Crystal & Space group & System & measured & Functional & Remark & Result \\
\hline
Cd$_{2}$MgSeTe$_{2}$ & Cm & - & - & PBEsol & - & atomic volume 31.6 A^3/atom \\
Zr-Ta-Pt compound Zr$_{2}$Ta$_{2}$Pt & I4/mmm & - & - & PBEsol & - & product of resistivity and electron mean free path in the ab plane 8.216 10⁻¹⁶ Ω m²; out-of-plane (c-axis) ρλ product 11.95 10⁻¹⁶ Ω m²; VRH Poisson's ratio 0.341; speed of sound (longitudinal, polycrystalline) 4.378 km/s; speed of sound (shear waves, polycrystal) 2.150 km/s; Debye temperature from elastic wave velocities 271.6 K \\
CrVO4-type InVO$_{4}$ & - & - & volume = 13.53 Å³/atom (diffraction) & PET-MAD-S 1.6 (machine-learned potential) & - & atomic volume 13.6 A^3/atom \\
MgBePb2As4 & I-4 & - & - & PET-OMAD-S (machine-learned potential) & - & softest optical mode frequency at q = 0 (negative if unstable) 45.90 1/cm \\
AgAlSiSe$_{4}$ & I$\bar{4}$ & - & - & PET-OMAD-S (machine-learned potential) & - & K$_{0}$ 37 GPa \\
TaNbN (tantalum niobium nitride) & P4/nmm & - & - & PBEsol & - & atomic volume 12.8 A^3/atom \\
Rb$_{2}$SrCd$_{2}$O$_{4}$ (rubidium strontium cadmium oxide) & C2/m & - & - & r²SCAN & - & atomic volume 19.9 A^3/atom \\
Pb4SnS3TeSe & Imm2 & - & - & r²SCAN & doubtful: the cells may differ in a second way, such as a distortion that only some of them made, so their differences needn't come from the stated change & CBM effective mass 0.17 m_0 \\
Th$_{4}$N$_{4}$BrF$_{3}$ & I4mm & - & - & PET-MAD-S 1.6 (machine-learned potential) & - & formation energy -2.79 eV/atom \\
HfZrRuN3 & P3m1 & - & - & PBEsol & - & electronic density of states near the Fermi level (within about 0.2 eV) 0.320 states/eV per atom; Voigt–Reuss–Hill shear modulus 165.8 GPa; Young's modulus (Voigt–Reuss–Hill average) 419.3 GPa; elastic stiffness c11 542.7 GPa; elastic stiffness c12 194.9 GPa; elastic stiffness c13 193.7 GPa \\
Ti-Mn-Ga compound TiMn$_{2}$Ga & Fm$\bar{3}$m & biaxially strained by -2.4% in the (001) plane & - & LDA & doubtful & total magnetic moment per atom 0.74 μB/atom \\
SrAl4O7 & C2/c & - & a = 13.039, b = 9.011, c = 5.536 Å (crystal structure refinement, on the paper's own axes); SrAl4O7 (β, orthorhombic, Cmme): density = 4.84 g/cm³ (single crystal, X-ray density, phase prepared at high pressure) & r²SCAN & - & a-axis length 13.06 Å; lattice parameter b 9.030 Å; c-axis lattice parameter 5.548 Å; crystallographic density D$_{x}$ 3.251 g/cm3; mean NN distance 1.809 Å; angle between the a and c axes of the conventional cell 106.2 degrees \\
YCuOTe & P4/nmm & - & - & HSE06 & - & elastic stiffness c33 107.8 GPa; elastic stiffness c44 25.30 GPa; VRH Poisson's ratio 0.301; speed of sound (longitudinal, polycrystalline) 4.402 km/s; speed of sound (shear waves, polycrystal) 2.350 km/s; Debye temperature from elastic wave velocities 294.6 K \\
ordered Au$_{2}$Sn$_{0.5}$Si$_{0.5}$Bi$_{2}$ & Pm & - & - & PBEsol & - & a-axis length 5.654 Å; lattice parameter b 4.060 Å; c-axis lattice parameter 10.94 Å; crystallographic density D$_{x}$ 11.71 g/cm3; mean NN distance 2.700 Å; angle between the a and c axes of the conventional cell 90.59 degrees \\
Zr2GaC & R3m & - & - & PET-OMat-S (machine-learned potential) & - & elastic stiffness c44 61.90 GPa; VRH Poisson's ratio 0.244; speed of sound (longitudinal, polycrystalline) 5.690 km/s; speed of sound (shear waves, polycrystal) 3.309 km/s; Debye temperature from elastic wave velocities 423.7 K \\
Hf-Fe compound HfFe$_{5}$ & P2/m & - & - & r²SCAN & - & electronic density of states near the Fermi level (within about 0.4 eV) 0.748 states/eV per atom; spin polarisation near the Fermi level -48.76 %; highest Γ-point phonon frequency of the simulation cell 279.3 1/cm; maximum local spin moment 2.737 μ_B \\